First-principles data

As3 Mn4 P1 in No. 6 was studied in DFT (r2SCAN) (remark: doubtful: it includes the strain energy of another functional's geometry), where its formation energy equals -0.29 eV/atom. Experiment gives unstrained Hg2 O4 S1 (P2/c) a volume of 16.59 Å³/atom (295 K, diffraction). Within rev-vdW-DF2, Hg2 O4 S1 in No. 13 (uniaxial strain ∥ [010]: -0.8%) is found to have a volume of 17.0 Å³/atom. Sc2Sn3N4 in P-3m1 was studied in SevenNet-0 (machine-learned potential), where its volume equals 15.1 Å³/atom. Bi2 Na1 O6 Sc1 in No. 146 was studied in TM (remark: doubtful: the cell isn't fully relaxed), where its volume equals 14.1 Å³/atom.